DFT results

tetragonal Mn2AlGe (I4mm, tetragonal) (uniaxially strained by +2% along [110], zero transverse strain) was studied in DFT-PBEsol (remark: doubtful: the average over energy may be far from the value at the Fermi level itself, and can even change the other way), where its mean density of states in a window of roughly ±0.2 eV centred on E_F equals 0.652 states/eV per atom. monoclinic KYSeS (C2/m, monoclinic) was studied in DFT-PBEsol (remark: doubtful: it relaxed to a cell whose proportions differ from the given one's by over 8%), where its theoretical E_gap equals 1.95 eV. Within vdW-DF-cx, 1T-TiS2 is found to have a theoretical E_gap of 0.00 eV. Experiment gives TiS2 (P-3m1) a band gap of 0.3 eV (give or take 0.1, an indirect gap, at an unstated temperature, by angle-resolved photoemission, on a nearly stoichiometric sample). orthorhombic Ba2PtO4 (Pbam, orthorhombic) was studied in r2SCAN-L, where its atomic volume equals 16.3 A^3/atom. Zr2WN (P63/mmc) was studied in DFT (LDA) (remark: doubtful: it includes the strain energy of another functional's geometry), where its formation energy from the elements equals -0.81 eV atom⁻¹. Within PET-OMAD-S (machine-learned potential), tetragonal AgGa2Ge (P4/mmm, tetragonal) is found to have a formation energy from the elements of 0.10 eV atom⁻¹. trigonal Mo3Cu2Al3 (P3m1, trigonal) (at the lattice parameters of Ta3Cu2Al3) was studied in DFT (LDA), where its mean density of states in a window of roughly ±0.2 eV centred on E_F equals 0.713 states/eV per atom. Within DFT (LDA), orthorhombic Al6P3As2Sb (Pmm2, orthorhombic) is found to have a theoretical direct band gap of 0.927 eV. Within DFT-r2SCAN, tetragonal LiO (P4_2/mnm, tetragonal) (uniaxial strain ∥ [100]: -1.6%) (remark: without LO-TO splitting) is found to have an ω_max(Γ) of 875 cm⁻¹. As measured, unstrained LiO (P63/mmc) has a highest zone-centre phonon of 788 cm⁻¹ (powder, Raman). rhombohedral ScNaSe2 (R3m, rhombohedral) (at the lattice parameters of ScAgSe2) was studied in HISS, where its theoretical direct band gap equals 3.751 eV. tetragonal Ag2InBSe4 (I-4, tetragonal) was studied in DFT-HSE06, where its theoretical E_gap equals 1.53 eV. Within DFT-HSE06, tetragonal Ca4Ag (I4/m, tetragonal) is found to have a minimum optical phonon frequency ω_min at the Γ point (imaginary modes negative) of 68.50 cm⁻¹. monoclinic ZrWSe2Te2 (P2/m, monoclinic) was studied in DFT-HSE06, where its theoretical E_gap equals 0.00 eV. monoclinic Sr2ScNbO6 (C2/m, monoclinic) was studied in BEEF-vdW, where its atomic volume equals 13.5 A^3/atom. Within HSE12, cubic V6CuNi (Pm-3, cubic) is found to have an atomic volume of 12.4 A^3/atom. rhombohedral Cd4HgSSe4 (R3m, rhombohedral) (biaxial ε_∥ = +1.6%, (0001) plane) was studied in DFT-r2SCAN (remark: without LO-TO splitting), where its ω_max(Γ) equals 268 cm⁻¹. monoclinic Li2LaRhO4 (P2/m, monoclinic) was studied in DFT-PBEsol (remark: doubtful), where its conduction-band effective mass equals 1.59 m₀. Within DFT-PBEsol, defect chalcopyrite CdAl2Se4 is found to have an atomic volume of 25.2 A^3/atom. As measured, it has a volume of 25.20 Å³/atom (diffraction). Within HSEsol, In5PSb4 (R3m) is found to have a theoretical E_gap of 0.00 eV. tetragonal IrNiCu2 (P4mm, tetragonal) was studied in revTPSS, where its theoretical E_gap equals 0.00 eV. tetragonal BeZnSi2Bi4 (I-4, tetragonal) was studied in SCAN0, where its theoretical E_gap equals 0.76 eV. Within r2SCAN+D3(BJ)-ATM, monoclinic Ba3Sr3AsP2Br3 (Cm, monoclinic) is found to have a highest zone-center phonon frequency of the computed cell of 233.2 cm⁻¹ and a formation energy referenced to the R3m phases of BaSrPBr and BaSrAsBr of 0.542 meV/atom. tetragonal Cs2SnCl2I2 (I4/mmm, tetragonal) (+1.6% biaxial strain parallel to (100), zero out-of-plane strain) was studied in DFT (LDA), where its strain energy per atom equals 2.813 meV/atom and its mean in-plane normal stress in the tension-positive convention equals 0.694 GPa. Within SCAN, tetragonal Ti3In (P4/mmm, tetragonal) is found to have a mean density of states in a window of roughly ±0.2 eV centred on E_F of 1.354 states/eV per atom and an average v_F of 2.379 10⁵ m/s.